Computed values

PW91 predicts that TiPdSi2(010) (space group P2_1/m) (d_slab = 5.3 Å) has a DOS near EF (about ±0.2 eV) of 0.639 states/eV per atom.

revPBE gives V2Te3 (space group R-3) (remark: doubtful: it includes the strain energy of another functional's geometry) a formation energy per atom of -0.3 eV atom⁻¹.

PBEsol predicts that Hf3CN2 (space group P-3m1) has an elastic modulus C33 of 491.6 GPa, an elastic modulus C44 of 218.0 GPa and an isotropic Poisson ratio (VRH) of 0.218.

PBEsol gives the (010) surface of Nb2AsP (space group Imm2) (5.1 Å film) a DOS near EF (about ±0.2 eV) of 1.051 states/eV per atom.

MACE-MPA-0 (machine-learned potential) predicts that Cu2GaAlO4(10-10) (space group P-3m1) (d_slab = 5.0 Å) has a specific surface energy of 0.7 J/m2.

PBEsol predicts that a Zr substitutional on Nb (Zr_Nb) in Li2TaNbO6 (space group R3) (1-in-4 replacement) has a lattice constant a of 5.229 Å, a cell parameter along the c axis of 14.18 Å, a mean distance between the dopant and its 6 nearest neighbours of 2.095 Å and a change in average atomic volume of 1.033 %.

HSE06@PBE gives a neutral Cd-on-Hg antisite defect (Cd_Hg) in CdHgZnS3 (space group P3m1) (simulation box of 24 atoms) a computed largest Eg near the Fermi energy of 1.561 eV and a computed energy gap between occupied and unoccupied states of 1.561 eV.

r²SCAN predicts that khatyrkite (Al2Cu) has a lattice constant a of 5.988 Å and a cell parameter along the c axis of 4.813 Å. Experimentally, it has a = 6.066, c = 4.874 Å (θ (tetragonal)).

PBEsol gives neutral interstitial F (F_i) in In3GaO6 (space group R3) (relative to the pure elements, supercell of 40 atoms) a defect formation energy of 0.8 eV.

PBE predicts that face-centered cubic palladium(111) (d_slab = 13.4 Å) has an E_vac − EF of 5.2 eV. Experimentally, it has a work function of 5.67 eV ((111) face, from a review of measurements).

LDA predicts that a neutral missing P atom (v_P) (site 2 of 4) in GaAl2P2As (space group P1) (simulation box of 24 atoms) (remark: doubtful) has a total spin moment per cell of 0.000 μB and a maximum spin magnetic moment on a single atom of 0.000 μB.

r2SCAN+D4 gives a Mg substitutional on Na (Mg_Na) in NaAlSi (space group P4/nmm) (doped with 25% magnesium) a DOS near EF (about ±0.4 eV) of 0.199 states/eV per atom.